Q: What does GGA-PBEsol give for Co2OTe in P3m1, No. 156 (+2.4% uniaxial strain along [11-20])?
A: The average DOS within approximately ±0.2 eV of the Fermi level is 0.731 states/eV per atom, the average Fermi velocity is 1.834 10⁵ m/s, the spin polarization around the Fermi energy is -29.58 %, the largest single-site spin moment (m_max) is 2.065 Bohr magnetons, the strain energy per atom is 1.742 meV/atom and the σ (uniaxial, tension positive) is 1.627 GPa.

Q: What does GGA-PBEsol give for PbCsI2Br perovskite in P4/mmm, No. 123?
A: The directionally averaged hole effective mass (harmonic mean) is 0.121 m0.

Task: estimate the LDA result for Ni3Co2Fe in P2/m, No. 10 (+1.5% biaxial strain in the (001) plane).
Answer: average volume per atom 10.4 A^3/atom

Task: estimate the PBE+D3(BJ) result for MoWS2Te2 in P-6m2, No. 187.
Answer: enthalpy of formation -0.55 eV per atom

Task: estimate the r2SCAN+D3(BJ) result for InGaSe2 in P3m1.
Answer: electron band mass 0.13 m0

Q: What does AM05 give for CoMnAs in P4/nmm, No. 129 (remark: doubtful: it includes the strain energy of another functional's geometry)?
A: The enthalpy of formation is -0.28 eV per atom.

Q: What does HSE06@PBE give for PbSeO3 in P21/m, No. 11 (+0.8% biaxial strain in the (001) plane)?
A: The theoretical smallest direct gap is 3.879 eV.
Experimentally, unstrained PbSeO3 (P21/m) has a band gap of 3.17 eV.

Task: estimate the GLLB-SC result for In2AlP2As in Imm2 (-1% uniaxial strain along [010]).
Answer: electron band mass 0.11 m0

Task: estimate the GGA-PBEsol result for TiZrO4 in R-3m.
Answer: average volume per atom 9.9 A^3/atom

Task: estimate the CHGNet 0.3.0 (machine-learned potential) result for Hg2La in P6/mmm, No. 191.
Answer: average volume per atom 27.3 A^3/atom
Experiment gives Hg2La (P6/mmm) a volume of 25.83 Å³/atom (diffraction).

Q: What does GGA-PBE give for BaYCu2O5 in P4/mmm?
A: The enthalpy of formation is -1.89 eV per atom.

Q: What does GGA-PBE give for MgCaF4 in Cmc21, No. 36 (at 16 GPa)?
A: The average volume per atom is 10.9 A^3/atom.